DFT results

| formula | symmetry | case | experimental value | theory | remark | result |
|---|---|---|---|---|---|---|
| CoNiSi4 | R-3m, rhombohedral | tin-for-silicon substitution (Sn_{Si}) (10-fold site), 1 in 16 | - | RPBE | doubtful: it includes the strain energy of another functional's geometry | substitution energy 1.62 eV |
| MgZnO2 | Cm | Al substituting for Mg (site 1 of 2), 1 in 9 | MgZnO2 (alloy, P63mc): band gap = 4.5 eV (film) | r2SCAN | - | calculated widest gap near the Fermi level 2.558 eV; calculated gap between filled and empty levels 0.000 eV |
| K2TaNbO6 | Pm, monoclinic | neutral potassium vacancy (V_{K}), 30-atom cell | - | PBEsol | - | mean outward shift of the defect site's first shell of neighbours 0.023 Å |
| KYF4 (potassium yttrium tetrafluoride) | R-3m, rhombohedral | (11-20) face, 6.0 Å film | - | PBE0 | - | calculated smallest direct gap 8.941 eV |
| Co2TiSnO6 | R3, rhombohedral | - | - | MACE-MPA-0 (machine-learned potential) | - | transverse speed of sound in a polycrystal 3.247 km/s; elastic Debye temperature 484.3 K |
| monoclinic AlGaO3(100) surface | C2/m, monoclinic | 17.7 Å film | - | HSE06@PBE | - | electron affinity 3.39 eV |
| Co4NiPt3B4 | Amm2, orthorhombic | - | - | PBEsol | - | formation energy -0.15 eV per atom |
| ordered CuI0.75Br0.25 | P-43m, cubic | - | - | PBEsol+U | - | hole mass (harmonic mean over directions) 0.417 m_e |